Computed values

TaMoS2Se2 (P-6m2)
functional: r2SCAN+D3(BJ)
remark: doubtful
density of states within about 0.4 eV of the Fermi energy: 0.372 states/eV per atom

Y4NiPt3Sb4 (P-43m)
functional: r2SCAN+rVV10
directionally averaged hole effective mass (harmonic mean): 0.149 mₑ
modulus of rigidity (Hill average): 55.94 GPa
VRH-averaged elastic modulus E: 143.1 GPa
frequency of the highest optical mode at Γ in the computed cell: 213.2 1/cm
ΔE_mix vs. F-43m YNiSb and F-43m YPtSb: 8.951 meV atom⁻¹
Poisson's ratio from the Hill-averaged bulk and shear moduli: 0.279

TiTaSi4 (F222), Zr_Ti, 1/6 substitution
functional: PET-OMat-S (machine-learned potential)
substitution energy E_sub: 0.24 eV

ordered Si0.875Ge0.125 (P-43m), As_Ge, 1/4 substitution
functional: LAK
substitution energy E_sub: 0.66 eV

AlPS4 (I-4), (100) surface plane, 11.1 Å slab
functional: HSEsol
ionization potential (IP): 7.20 eV

In3PAs2 (Imm2), (100) surface, 8.5 Å film
functional: AM05
ionization potential (IP): 4.96 eV

InAl3O6 (R3), N substituting for O (4-fold site), 16.7% N
functional: WC
total spin moment per cell: 1 Bohr magnetons
highest spin magnetic moment among all atomic sites: 0.540 Bohr magnetons

HfSSe (P3m1), freestanding sheet, 3L
functional: LDA
remark: doubtful
CBM depth below vacuum: 5.32 eV

Si4Ge3Sn (P3m1), neutral Ge vacancy (site 2 of 3), 32-atom cell
functional: PBE
density of states within about 0.4 eV of the Fermi energy: 0.148 states/eV per atom

CaMgTe2 (P3m1), (11-20) surface plane, 11.8 Å slab
functional: PET-OMAD-S (machine-learned potential)
γ_surf: 0.28 J/m2

Pt2Se3Te (P3m1), sheet, 1 layer
functional: PBE+D3(BJ)
nearest-neighbor distance averaged over all atoms: 2.563 angstrom
thickness between the outermost atoms: 7.701 angstrom
unit-cell parameter a: 3.817 angstrom

V2MnCoSb2 (R3m), (11-20) surface, 6.2 Å film
functional: PBE
remark: doubtful
nearest-neighbor distance averaged over all atoms: 2.384 angstrom
film thickness (nucleus to nucleus): 4.579 angstrom
shortest interatomic contact: 2.266 angstrom

WMoSe3Te (C2/m)
functional: vdW-DF2
conduction-band effective mass: 0.62 mₑ

GaSBr (Pmmn), freestanding sheet, 2L
functional: PET-OMat-S+D3(BJ) (machine-learned potential)
cleavage energy E_cl: 0.26 J/m2

NbW (Cmmm), neutral W vacancy, 32-atom cell
functional: r2SCAN
density of states within about 0.4 eV of the Fermi energy: 0.754 states/eV per atom

CsCl-type LiPd, (110) surface plane, 6.2 Å slab
functional: PBEsol
density of states within about 0.2 eV of the Fermi energy: 0.388 states/eV per atom

Li2NbBiO6 (R-3), (11-20) surface plane, 10.4 Å slab
functional: BLYP
remark: doubtful: it includes the strain energy of another functional's geometry
γ_surf: 0.71 J/m2

CsCl-type LaZn
functional: PBE+D4
remark: doubtful: it includes the strain energy of another functional's geometry
formation energy: -0.30 eV/atom
experiment: formation enthalpy = -59.99 kJ/mol (powder, 298 K, solution calorimetry in liquid tin)

W4TaMo3 (Pm)
functional: PET-OMat-S (machine-learned potential)
S-wave velocity of the polycrystalline material: 2.452 km s⁻¹
θ_D^el: 321.9 K

Pt4SeS5Te2, freestanding sheet
functional: PBE
remark: doubtful
ionization potential (IP): 5.16 eV

Pd2Au3Ag (C2/m)
functional: SevenNet-0 (machine-learned potential)
lowest optical phonon frequency at Γ (imaginary shown as negative): 61.19 1/cm

TiSb2 (I4/mcm), (101) surface plane, 8.8 Å slab
functional: PBE
density of states within about 0.2 eV of the Fermi energy: 0.698 states/eV per atom

ScAl5N6 (Cm), V_N[0] (site 1 of 6), 36-atom supercell, referenced to the pure elements
functional: SevenNet-0 (machine-learned potential)
E_f: 5.13 eV

Pt2S2SeTe (P3m1), Se_Te[0], 24-atom supercell, referenced to the pure elements
functional: rev-vdW-DF2
E_f: -0.16 eV

BaIn2SiGe (I4mm), (100) surface plane, 4.6 Å slab
functional: PBEsol
remark: doubtful
density of states within about 0.2 eV of the Fermi energy: 0.334 states/eV per atom

InGaAsSb (Pm), V_Sb[0] (next to 1 Ga and 3 In), 32-atom supercell, referenced to the pure elements
functional: PBE
remark: doubtful
E_f: 1.35 eV

ordered GaTe0.5S0.5, freestanding sheet
functional: PBE
average in-plane Young's modulus of the sheet: 60.74 N/m

Cd4SSeTe2 (Pm), Sb_S, 1/4 substitution
functional: PBEsol
unit-cell parameter a: 7.255 angstrom
b lattice parameter: 4.414 angstrom
lattice constant c: 7.649 angstrom
average of the 4 shortest interatomic distances from the doping site: 2.739 angstrom
volume change per atom: 1.667 %

Cd2HgTe3 (I-4m2), V_Hg[0], 30-site supercell
functional: r2SCAN
mean radial displacement of the defect's first coordination shell (positive outward): -0.251 angstrom
largest displacement of a host atom: 0.253 angstrom

RbF (Fm-3m)
functional: LDA
formation energy: -2.85 eV/atom
experiment: formation enthalpy = -558 kJ/mol (298 K, thermochemical tables)

Hf4CN (Cmmm), (100) surface plane, 7.6 Å slab
functional: SevenNet-l3i5 (machine-learned potential)
γ_surf: 1.42 J/m2

PbBr2 (Cmce), freestanding sheet, 2L
functional: LAK
ionization potential (IP): 7.27 eV